In the lab, IrGe (Pnma) shows a formation enthalpy of -66.2 kJ/mol (by direct synthesis calorimetry). According to RPA@r2SCAN, cubic IrGe in F4̄3m has a formation energy of 0.31 eV/atom.
According to SCAN0, monoclinic Li₂HgSiS₃Se in Cm (Cm atomic arrangement with 50% mixed pairs) (remark: doubtful: it includes the strain energy of another functional's geometry) has an energy relative to the Cm order with 67% unlike pairs of 5.923 meV/atom.
According to GGA-PBEsol, trigonal Ir₇Ni₂ in P3̄1m has a volume of 13.4 Å³/atom.
According to MACE-MPA-0 (machine-learned potential), orthorhombic IrRh₂Fe₃Pt₂ in Fmmm has a formation energy of -0.12 eV/atom.